Simulation summary

* cubic Cu3Ni in Pm-3m: GGA-PBE DOS near EF (about ±0.4 eV) 0.549 states/eV per atom
* ReTe2 in Pa-3, (110) surface, 9.2 Å film: GGA-PBE computed band-gap energy 0.00 eV
* monoclinic C5HfTa4 in C2/m, neutral hydrogen interstitial (H(i)), simulation box of 30 atoms: GGA-PBE DOS near EF (about ±0.4 eV) 0.274 states/eV per atom
* α-quartz O2Si in P3221: RPBE computed smallest direct gap 6.242 eV [measured: O2Si (P42/mnm): optical gap 8.75 eV (single crystal, 290 K, optical absorption threshold)]